Calculated properties

Tl2TaWO6 (Imma) | r2SCAN+U | maximum local magnetic moment: 0.29 μ_B | saturation magnetization: 0.04 T | magnitude of the spin polarization at the Fermi level: 36 % | energy by which FM order is favored over the best competing order: 89.2 meV per magnetic atom
RhTeI (P3m1) | r2SCAN+rVV10 | theoretical isolated monolayer bandgap: 1.35 eV
Zr6RuSn2 (P-3m1) | r2SCAN | formation energy from the elements: -0.3 eV atom⁻¹
BaNiS2 (Cmcm) | r2SCAN | cell volume per atom: 23 Å3/atom [experiment: BaNiS2 (P4/nmm): volume = 21.82 Å³/atom (diffraction)]
EuNi2Pt3 (P6/mmm) | r2SCAN | cell volume per atom: 17 Å3/atom
MnZrF6 (P63/mmc) | r2SCAN | cell volume per atom: 17 Å3/atom
PtBi4 (P4/nbm) | r2SCAN+rVV10 | cell volume per atom: 28 Å3/atom
Ba2Ni3Sb4 (C2/c) | PBE | formation energy from the elements: -0.6 eV atom⁻¹
Sr3Os2Tc2O12 (Cm) | r2SCAN | cell volume per atom: 13 Å3/atom
LuNiSn (Pnma) | r2SCAN | ρ_calc: 10.16 g cm⁻³ | E_compound − E_competing phases: -59 meV/atom | atomisation energy per atom: 4.74 eV atom⁻¹ | DOS(EF): 0.45 per eV per atom
Ca3Ni4Ga4 (I-43m) | r2SCAN+rVV10 | formation energy from the elements: -0.5 eV atom⁻¹
BaFe2Ge2 (I4/mmm) | r2SCAN | ρ_calc: 6.04 g cm⁻³ | atomisation energy per atom: 4.06 eV atom⁻¹ | DOS(EF): 0.161 per eV per atom